{"formula": "CoHfSi", "sg": "No. 62", "case": "substitutional W impurity at the Hf site, x_W = 12.5%", "xc": "DFT (PBEsol)", "mean density of states in a window of roughly ±0.4 eV centred on EF [states/eV per atom]": 0.631}
{"formula": "GaRu3Sc4", "sg": "No. 166", "xc": "SevenNet-l3i5 (machine-learned potential)", "incompressibility [GPa]": 130}
{"formula": "PbP2O6", "sg": "P21/c", "case": "neutral P vacancy (site 1 of 4), 72-atom cell", "xc": "DFT (PBEsol)", "net magnetic moment of the simulation cell (spin only) [μ_B]": 1, "largest on-site spin moment [μ_B]": 0.302}
{"formula": "chalcopyrite CuBSe2", "sg": "I-42d", "case": "S substituting for Se, 1 in 16", "xc": "r²SCAN+rVV10", "substitution energy [eV]": -0.6}
{"formula": "double perovskite strontium aluminum niobate", "xc": "optB88-vdW", "calculated width of the largest electronic gap close to EF [eV]": 3.115, "calculated energy separation between the highest filled and lowest empty states [eV]": 3.115}
{"formula": "Pd4Sb4Zr3", "sg": "No. 121", "case": "neutral Zr-on-Sb antisite (site 1 of 2), calculated in a cell of 33 atoms", "xc": "r2SCAN meta-GGA", "mean outward NN displacement Δr around the defect [Å]": -0.096, "maximum atomic displacement in the host lattice [Å]": 0.126}
{"formula": "AuIn2Pd8", "sg": "No. 71", "xc": "r²SCAN+SOC", "mean density of states in a window of roughly ±0.4 eV centred on EF [states/eV per atom]": 0.553}
{"formula": "Ge4IrRh3Y2", "sg": "No. 21", "case": "substitutional Si impurity at the Ge site (next to 1 Ge and 4 Rh), substituted fraction x = 1/12", "xc": "rev-vdW-DF2", "remark": "doubtful: it includes the strain energy of another functional's geometry", "substitution energy [eV]": -0.7}
{"formula": "CoHf2Ni3Si4", "sg": "No. 115", "case": "substitutional Bi impurity at the Si site (next to 2 Co, 2 Ni and 1 Si), x_Bi = 6.25%", "xc": "r2SCAN meta-GGA", "mean density of states in a window of roughly ±0.4 eV centred on EF [states/eV per atom]": 0.453, "near-EF spin polarization [%]": 2.18, "largest on-site spin moment [μ_B]": 0.991}
{"formula": "cation-ordered rocksalt trilithium niobate", "case": "substitutional Y impurity at the Nb site, substituted fraction x = 1/4", "xc": "DFT-LDA", "remark": "doubtful: it includes the strain energy of another functional's geometry", "substitution energy [eV]": 5.2}
{"formula": "AcCl4K", "sg": "No. 123", "case": "neutral K-on-Ac antisite, calculated in a cell of 24 atoms", "xc": "r²SCAN+D3(BJ)", "calculated width of the largest electronic gap close to EF [eV]": 5.389, "calculated energy separation between the highest filled and lowest empty states [eV]": 0.000}
{"formula": "Cu2Ta", "sg": "No. 191", "case": "(11-20) surface, d_slab = 8.4 Å", "xc": "r2SCAN meta-GGA", "average nearest-neighbor distance ⟨dNN⟩ [Å]": 2.498, "film thickness measured between the outermost atomic centers [Å]": 6.459, "shortest interatomic distance [Å]": 2.378}
{"formula": "Al2BiSb", "sg": "No. 122", "case": "(1 1 0) surface, d_slab = 13.3 Å", "xc": "HSE06 hybrid DFT", "calculated Eg^dir [eV]": 1.584}
{"formula": "AlPd5Ta", "sg": "No. 123", "case": "neutral He interstitial, calculated in a cell of 28 atoms", "xc": "MS-B86bl", "mean density of states in a window of roughly ±0.4 eV centred on EF [states/eV per atom]": 0.439}
{"formula": "Zr4AuAs", "sg": "P4/mcc", "case": "(101) surface, 8.4 Å film", "xc": "HSE06 hybrid DFT", "calculated Eg [eV]": 0.0}
{"formula": "AgAuZr2", "sg": "No. 139", "xc": "HSE06 hybrid DFT", "calculated Eg [eV]": 0.0}
{"formula": "Pt2S2SeTe", "sg": "P3m1", "case": "neutral S vacancy (site 4 of 4), 36-atom cell", "xc": "HSE06+D3(BJ)", "mean density of states in a window of roughly ±0.4 eV centred on EF [states/eV per atom]": 0.144}
{"formula": "C2OZr3", "sg": "No. 12", "xc": "DFT (PBEsol)", "mean density of states in a window of roughly ±0.4 eV centred on EF [states/eV per atom]": 0.273, "Voigt–Reuss–Hill shear modulus [GPa]": 151.4, "VRH Young's modulus [GPa]": 371.4, "Poisson's ratio (Voigt–Reuss–Hill average)": 0.226, "polycrystalline P-wave velocity [km s⁻¹]": 7.839, "polycrystalline transverse sound velocity [km s⁻¹]": 4.663}
{"formula": "ordered Hg0.2Zn0.8S0.4Te0.6", "sg": "No. 8", "xc": "Stillinger-Weber (force field)", "mean atomic volume [Å³/atom]": 26}
{"formula": "bismuth thiobromide (BiSBr)", "sg": "No. 11", "case": "neutral vacancy on the Bi sublattice, calculated in a cell of 24 atoms", "xc": "RS-DDH", "remark": "doubtful", "calculated width of the largest electronic gap close to EF [eV]": 1.068, "measured": "undoped BiSBr (Pnma): band gap 1.95 eV (experimental value quoted from Springer Materials)"}
{"formula": "AuCuIn2Zr2", "sg": "No. 115", "xc": "HSE06 hybrid DFT", "calculated Eg [eV]": 0.0}
{"formula": "Pb3S2Te", "sg": "P-1", "case": "neutral Te vacancy, 24-atom cell, from the pure elements", "xc": "HSE06 hybrid DFT", "remark": "doubtful: it includes the strain energy of another functional's geometry", "defect formation energy [eV]": 1.9}
{"formula": "Ge3La2Zn6", "sg": "No. 189", "case": "(10-10) surface, d_slab = 19.7 Å", "xc": "DFT-LDA", "mean density of states in a window of roughly ±0.2 eV centred on EF [states/eV per atom]": 0.271}
{"formula": "lithium niobate-type magnesium titanium trioxide", "case": "substitutional In impurity at the Ti site, substituted fraction x = 1/8", "xc": "DFT (PBEsol)", "substitution energy [eV]": 7.0}